DFT results

BiMnO3 (C2/c) by r²SCAN+rVV10 (remark: the same as without the splitting, since it is a metal in r²SCAN+rVV10) => maximum phonon frequency at Γ with the non-analytical term correction 558 cm⁻¹
orthorhombic Sb2Se3 (Pnma) by PBEsol (remark: without LO-TO splitting) => ω_max(Γ) 215 cm⁻¹; vs experiment: highest zone-centre phonon = 213 cm⁻¹ (at 300 K, by Raman spectroscopy, on a single crystal)
half-Heusler LuPtBi by r²SCAN0 => a-axis lattice constant 6.591 angstrom; vs experiment: a = 6.578 Å (single crystal, X-ray diffraction)
Sc3CrO6 (No. 148) by r²SCAN+rVV10 => a-axis lattice constant 8.753 angstrom, lattice constant c 10.184 angstrom; vs experiment: a = 8.82, c = 10.22 Å
fluorite cadmium fluoride by PET-OMat, harmonic, on a structure that the potential relaxed and DFT didn't (remark: without LO-TO splitting) => ω_max(Γ) 285 cm⁻¹; vs experiment: highest zone-centre phonon = 315 cm⁻¹ (300 K, Raman scattering)
Bi3(TeO6)(BO3) (No. 173) by r²SCAN+D4 => a-axis lattice constant 8.762 angstrom, lattice constant c 5.837 angstrom; vs experiment: a = 8.751, c = 5.898 Å (293 K, diffraction)
aragonite calcium carbonate (No. 62) by PBE => static dielectric constant ε_0 13; vs experiment: static permittivity = 8.67 (aragonite, at 1 MHz)
greenockite (cadmium sulphide) by HSE06+D3 => high-frequency dielectric constant ε_∞ 5.09; vs experiment: electronic permittivity = 5.3 (hexagonal, 298 K)
CsGdCdSe3 (No. 63) by rev-vdW-DF2 => average volume per atom 32 A^3/atom; vs experiment: volume = 31.48 Å³/atom (153 K, diffraction)
α-As2Te3 (C2/m) by rVV10 => bulk modulus B_0 28 GPa; vs experiment: bulk modulus = 24 GPa (powder, high-pressure X-ray diffraction)
B2 ScRu (No. 221) by r2SCAN => average volume per atom 16 A^3/atom; vs experiment: volume = 16.43 Å³/atom (diffraction)
cubic Laves phase GdRh2 by vdW-DF-cx => ΔH_f -0.7 eV per atom; vs experiment: formation enthalpy = -196.2 kJ/mol, or -0.6778 eV/atom (powder, direct synthesis calorimetry)
LaPd2As2 (I4/mmm) by r²SCAN0 => characteristic Debye temperature Θ 291 K; vs experiment: Debye temperature = 261 K (ThCr2Si2 type, collapsed tetragonal, calorimetric)
1T-titanium disulfide (No. 164) by PBE0 => average volume per atom 22 A^3/atom; vs experiment: volume = 18.96 Å³/atom (diffraction)
nickel(II) sulfate (No. 63) by PBE+U => average volume per atom 11 A^3/atom; vs experiment: volume = 10.68 Å³/atom (diffraction)
bismuth thiophosphate (No. 73) by PBEsol => average volume per atom 23 A^3/atom; vs experiment: volume = 24.13 Å³/atom (diffraction)
aluminium chloride (No. 12) by r²SCAN0 => computed direct band gap 8.06 eV
chalcopyrite cadmium germanium arsenide (No. 122) by AM05 => longitudinal elastic wave velocity 4.20 km s⁻¹, shear-wave speed 2.31 km s⁻¹, characteristic Debye temperature Θ 260 K; vs experiment: longitudinal speed of sound = 3.78 km/s, Debye temperature = 257 K (chalcopyrite, 4.2 K, from elastic constants)
B2 LuIr (Pm-3m) by PBE0 => a-axis lattice constant 3.343 angstrom; vs experiment: a = 3.332 Å (diffraction)
VCo3 (No. 194) by B3LYP => spin magnetic moment μ_S on the vanadium atom 2.33 Bohr magnetons, spin magnetic moment μ_S on the cobalt atom 1.90 Bohr magnetons
potassium dimolybdate (No. 2) by r²SCAN+rVV10 => static dielectric constant ε_0 11; vs experiment: static permittivity = 7.5 (ceramic, microwave, conventionally sintered)
orthorhombic YFeO3 (Pnma) by revPBE+D3 => average volume per atom 11 A^3/atom; vs experiment: volume = 11.19 Å³/atom (diffraction)
brucite magnesium hydroxide by SCAN => elastic tensor component C33 70.4 GPa, elastic tensor component C44 33.3 GPa, elastic tensor component C66 65.2 GPa; vs experiment: C33 = 46.3 GPa (brucite, trigonal, single crystal, 300 K, Brillouin scattering), C44 = 21.7 GPa (brucite, trigonal, single crystal, 300 K, Brillouin scattering)
Ba2YInSe5 (No. 36), r2SCAN+rVV10 optimized structure by PBEsol-1/2 => computed direct band gap 2.13 eV; vs experiment: band gap = 2.31 eV (powder, diffuse reflectance)
Bi2Hg3S2Cl8 (No. 12) by PBE => a-axis lattice constant 13.228 angstrom, unit-cell edge length b 7.587 angstrom, lattice constant c 9.583 angstrom, β 116.97 deg; vs experiment: a = 12.938, b = 7.383, c = 9.261 Å (on the paper's own axes)
C40 niobium disilicide by AM05 => net magnetization 0.0 μB/atom
calcium metavanadate (No. 12) by RPBE (remark: it relaxed far from the starting structure) => static dielectric constant ε_0 13; vs experiment: static permittivity = 10.2 (ceramic, microwave frequency)
pentaniobium trisilicide (No. 140) by revTPSS => a-axis lattice constant 6.558 angstrom, lattice constant c 11.834 angstrom; vs experiment: a = 10, c = 5.07 Å (β, W5Si3 type)
rubidium cobalt fluoride (No. 221) by BEEF-vdW => ΔH_f -2.3 eV per atom
alpha-zirconium by HSE06 => bulk modulus B_0 99 GPa; vs experiment: bulk modulus = 91 GPa (hexagonal)
honeycomb sodium iridate by SCAN (remark: the same as without the splitting, since it is a metal in SCAN) => maximum phonon frequency at Γ with the non-analytical term correction 587 cm⁻¹
Ba2SmInSe5 (No. 36), r2SCAN+rVV10 optimized structure by r²SCAN+rVV10 with independent particles and HSE06's gap, where absorption reaches 1 per μm (remark: 4f levels left out) => computed optical (excitonic) gap 2.12 eV